We ran DFT-r2SCAN on Zr<sub>12</sub>AlIn<sub>5</sub>N<sub>6</sub> (P-62m) and found that its cell volume per atom is 17 Å3/atom.

When Sr<sub>4</sub>NbSb<sub>3</sub>O<sub>14</sub> (Cm) is calculated with SevenNet-l3i5 (machine-learned potential), the cell volume per atom is 15 Å3/atom.

When super-Cmcm InSb is calculated with PET-OMAD-S (machine-learned potential), the cell volume per atom is 27 Å3/atom. In experiments on InSb (F-43m), the volume is 33.85 Å³/atom (diffraction).

We ran DFT-PBEsol on CdC4N2H4Cl2 (C2/m) and found that its cell volume per atom is 13 Å3/atom. Measurements on it find a volume of 12.78 Å³/atom (295 K, diffraction).

When SnP<sub>2</sub> (Pa-3) is calculated with MACE-MPA-0 (machine-learned potential), the cell volume per atom is 21 Å3/atom.

We ran LAK on AlBN2 (P3m1) and found that its cell volume per atom is 8 Å3/atom.

We ran rVV10 on PdNb<sub>2</sub>Se<sub>6</sub> (C2/m) and found that its cell volume per atom is 23 Å3/atom.

We ran rVV10 on USb2O6 (C2/m) and found that its cell volume per atom is 15 Å3/atom. As measured, it has a volume of 14.96 Å³/atom (diffraction).

We ran PET-OMat-S (machine-learned potential) on Ca<sub>3</sub>Ag<sub>2</sub>AuPSb<sub>2</sub> (Amm2) and found that its cell volume per atom is 24 Å3/atom.

When Mg<sub>2</sub>Zn<sub>3</sub>STe<sub>4</sub> (R3m) is calculated with DFT-r2SCAN, the cell volume per atom is 28 Å3/atom.

When CrIr4Ru (Amm2) is calculated with DFT-PBEsol, the cell volume per atom is 13 Å3/atom.

We ran SevenNet-l3i5 (machine-learned potential) on La<sub>2</sub>TiN<sub>2</sub>S<sub>2</sub> (I4/mmm) and found that its cell volume per atom is 18 Å3/atom.

When CaNi<sub>4</sub>Sb<sub>2</sub> (P4<sub>2</sub>/mnm) is calculated with DFT-r2SCAN, the cell volume per atom is 16 Å3/atom.

When In<sub>3</sub>GaP<sub>3</sub>Sb (Amm2) is calculated with DFT-PBEsol, the cell volume per atom is 26 Å3/atom.

When MgZrPdAg (F-43m) is calculated with PET-MAD-S 1.6 (machine-learned potential), the cell volume per atom is 18 Å3/atom.

We ran DFT-r2SCAN on TaNb<sub>3</sub>Au<sub>8</sub> (Immm) and found that its cell volume per atom is 17 Å3/atom.

We ran PET-OMat-S (machine-learned potential) on Nb<sub>2</sub>VW (Fm-3m) and found that its cell volume per atom is 17 Å3/atom.

We ran DFT-HSE06 on Zr<sub>3</sub>TiO<sub>8</sub> (Cmmm) and found that its cell volume per atom is 12 Å3/atom.

When V2Co3Pt (Cmmm) is calculated with optPBE-vdW, the cell volume per atom is 12 Å3/atom.

When MoWNi<sub>4</sub>Si<sub>6</sub> (Pm) is calculated with DFT-r2SCAN, the cell volume per atom is 13 Å3/atom.

We ran DFT-HSE06 on YFe2CoC (P4/mmm) (remark: doubtful) and found that its cell volume per atom is 14 Å3/atom.

When ZnLuAlSeTe3 (P1) is calculated with DFT-HSE06, the cell volume per atom is 33 Å3/atom.

We ran SevenNet-0 (machine-learned potential) on Ti<sub>5</sub>In<sub>4</sub>Ga (P4/mmm) and found that its cell volume per atom is 18 Å3/atom.

When Cs<sub>2</sub>Ca<sub>2</sub>H<sub>2</sub>ClF<sub>3</sub> (Fmmm) is calculated with DFT-PBEsol, the cell volume per atom is 21 Å3/atom.